| Compound | Symmetry | System | Functional | Remark | Result | observed |
|---|---|---|---|---|---|---|
| Ta₂KNaS₄ | P-3m1 | - | PET-MAD-S 1.6 (machine-learned potential) | without LO-TO splitting | highest-frequency Γ mode without LO–TO splitting 361 cm⁻¹ | - |
| cubic perovskite strontium ferrate(IV) | Pm-3m | +4.5% uniaxial strain along [001] | vdW-DF | - | electronic density of states near the Fermi level (within about 0.2 eV) 0.237 states/eV per atom; spin polarisation near the Fermi level -22.27 %; largest local magnetic moment (spin contribution) 2.997 Bohr magnetons; E_strain 11.91 meV per atom; uniaxial stress σ (positive in tension) 6.526 GPa | unstrained SrFeO3 (cubic perovskite, Pm-3m): ordered moment 2.7 μB (for Fe, spiral order, near-stoichiometric oxygen) |
| ordered Sr₀.₂₅Ca₀.₇₅S | R-3m | - | mTASK | - | electron effective mass 0.44 mₑ | - |
| Ti₅Ag | P-6m2 | - | r2SCAN+SOC | - | formation energy 0.05 eV atom⁻¹ | - |
| ordered Mo₁.₅W₀.₅N | Pmm2 | - | r2SCAN | - | atomic volume 12.0 Å3/atom | - |
| Sn₂LaSb | P4/mmm | - | MS-B86bl | doubtful: it includes the strain energy of another functional's geometry | formation energy -0.66 eV atom⁻¹ | - |
| B2 MnZn | Pm-3m | - | HISS | - | magnetic moment 2.12 Bohr magnetons per atom | - |
| ZrTaSi | P4/nmm | - | GAM | - | atomic volume 17.5 Å3/atom | - |
| AuCo₃Ca₂ | R-3m | - | PBEsol+DMFT | - | largest long-lived d-shell local moment in the paramagnetic state 0.950 Bohr magnetons; largest unscreened (instantaneous) d-shell local moment 1.592 Bohr magnetons; quasiparticle mass renormalisation 3.363 | - |
| BiAlTe₂ | C2/c | - | PBEsol | - | electronic density of states near the Fermi level (within about 0.4 eV) 0.309 states/eV per atom; highest Γ-point phonon frequency of the simulation cell 298.7 cm⁻¹ | - |
| CuNiIrBa | R3m | +0.8% biaxial strain in the (0001) plane | r2SCAN | - | lattice strain perpendicular to the (0001) planes -0.291 % | - |
| MgCaSr₂O₄ | I-4m2 | - | PBEsol+D3(BJ) | doubtful | mh* (harmonic average over directions) 1.250 mₑ | - |
| ordered SiTe₁.₅S₀.₅ | C2 | - | PBEsol | - | atomic volume 29.8 Å3/atom | - |
| ordered Mg₀.₇₅Zn₀.₂₅Se | Amm2 | - | r2SCAN+SOC | doubtful: it includes the strain energy of another functional's geometry | formation energy -1.30 eV atom⁻¹ | - |
| BeZnAt4 | C2 | - | rVV10 | - | highest Γ-point phonon frequency of the simulation cell 375.5 cm⁻¹; energy of mixing ΔE_mix (reference states: BeAt₂ and ZnAt₂, both in space group Ibam) 8.463 meV per atom | - |
| Cr₃TiW₂ | Amm2 | - | LDA | - | electronic density of states near the Fermi level (within about 0.2 eV) 0.551 states/eV per atom | - |
| Co₂TaB₂ | I4/mmm | -2.25% biaxial strain in the (110) plane, other dimensions held | HSE06 | - | lowest zone-centre optic mode frequency (negative when imaginary) 166.6 cm⁻¹ | - |
| RhKF₆ | R-3 | at 15 GPa | PBEsol | - | lowest zone-centre optic mode frequency (negative when imaginary) 181.4 cm⁻¹ | - |
| Mg2Hg4Se5S | Cm | - | SOGGA | doubtful: the gap is so narrow that the bands may be crossed or inverted | calculated band gap 0.14 eV | - |
| AlNi₆Zr | P4/mmm | at 8 GPa | r2SCAN+SOC | - | electronic density of states near the Fermi level (within about 0.2 eV) 0.678 states/eV per atom | - |
| VMoHfN₃ | Imm2 | - | PET-OMat-S (machine-learned potential) | without LO-TO splitting | highest-frequency Γ mode without LO–TO splitting 632 cm⁻¹ | - |
| TeAsBr | P3m1 | on the lattice of TeAsCl | PET-MAD-S 1.6+D3(BJ) (machine-learned potential) | without LO-TO splitting | highest-frequency Γ mode without LO–TO splitting 230 cm⁻¹ | - |
| SnRbP | R3m | - | MACE-MPA-0 (machine-learned potential) | - | lowest zone-centre optic mode frequency (negative when imaginary) 64.62 cm⁻¹ | - |
| δ′-NbN | P63/mmc | - | HISS | - | atomic volume 10.4 Å3/atom | volume 10.55 Å³/atom (diffraction) |